crystal & space group & case & method & result & experimental value \\
\hline
AlSi$_2$P$_5$ & Cm & - & r2SCAN & net spin moment 0.0 μ_B/atom & - \\
Ba$_5$As$_2$Te$_2$ & C2/m & - & r2SCAN & density 4.27 g cm⁻³; decomposition energy (negative if stable) 56 meV per atom; atomisation energy per atom 3.91 eV/atom & - \\
K$_3$VO$_4$ & P2$_1$/m & - & G0W0@r²SCAN, before the exciton & calculated G0W0 band gap without excitonic effects 6.81 eV & - \\
CuFeS$_2$ & P4$_1$2$_1$2 & - & r2SCAN & enthalpy of formation -0.5 eV/atom & CuFeS2 (I-42d): formation enthalpy = -193.6 kJ/mol, or -0.5016 eV/atom (298.15 K) \\
Cu2Cr5Se8 & P-3m1 & - & r²SCAN+rVV10 & density 5.85 g cm⁻³; decomposition energy (negative if stable) 58 meV per atom; atomisation energy per atom 3.90 eV/atom; DOS(E$_F$) 0.17 per eV per atom & - \\
Co$_2$OCl$_2$ & Fddd & - & r²SCAN+U+rVV10 & net spin moment 0.0 μ_B/atom & - \\
YbCdSi & P63/mmc & - & r2SCAN & atomic volume 22 A^3/atom & - \\
inverse spinel Fe$_2$TiO$_4$ & Imma & - & r2SCAN & enthalpy of formation -2.1 eV/atom & Fe2TiO4 (ulvöspinel, Fd-3m): formation enthalpy = -1493.8 kJ/mol (298.15 K) \\
SrFe$_2$N$_3$ & Cmc2$_1$ & - & r2SCAN & enthalpy of formation -0.4 eV/atom & - \\
Tl$_2$CuBeF$_6$ & C2/c & - & r2SCAN & calculated min. direct gap 1.66 eV & - \\
Sr$_2$Nb$_5$O$_9$ & P4/mmm & - & PBE & enthalpy of formation -2.5 eV/atom & - \\
PbB6O10 & C2 & - & r2SCAN & net spin moment 0.0 μ_B/atom & - \\
Li$_{10}$Ti$_3$Si$_2$O$_{15}$ & Cmc2$_1$ & - & r2SCAN & enthalpy of formation -2.8 eV/atom & - \\
NaAuHfTe$_3$ & P2$_1$/m & - & r2SCAN & atomic volume 28 A^3/atom & - \\
Li$_2$EuPb & Fm-3m & - & r2SCAN & maximum local moment m$_{max}$ 6.93 Bohr magnetons; saturation magnetization 0.00 T; absolute spin polarisation at the Fermi level 0.0 %; lowest energy among non-FM spin configurations, referenced to FM -4 meV per magnetic atom & - \\
AgHgSbSe$_4$ & I-4 & - & r²SCAN+rVV10 & bulk modulus K 35 GPa & - \\
Ta$_2$Si$_3$Te & P4/nmm & - & r²SCAN+rVV10 & atomic volume 17 A^3/atom & - \\
U$_6$Ni$_6$Sb$_5$As$_3$ & R3 & - & r²SCAN+rVV10 & density 11.05 g cm⁻³; decomposition energy (negative if stable) 16 meV per atom; atomisation energy per atom 5.12 eV/atom & - \\
stannite CuZn$_2$GaSe$_4$ & - & - & r²SCANh & calculated VBM–CBM gap 1.7 eV & - \\
K$_3$SbS$_3$ & R3c & - & HSE06 & calculated min. direct gap 3.52 eV & - \\
HfS2Br2 & C2/m & - & HSE06 & calculated VBM–CBM gap 2.6 eV & - \\
NbCoB & Pnma & no spin & r2SCAN & density 8.31 g cm⁻³; atomisation energy per atom 6.30 eV/atom; DOS(E$_F$) 0.75 per eV per atom & - \\
Nb4Se & P42/m & - & r²SCAN+rVV10 & atomic volume 18 A^3/atom & - \\
LiMnBr$_3$ & P6$_3$22 & - & a study of an altermagnet's splitting in HSE06 (with r²SCAN+U+rVV10's k-mesh correction) & mean AM spin splitting at the HSE06 level 0.042 eV & - \\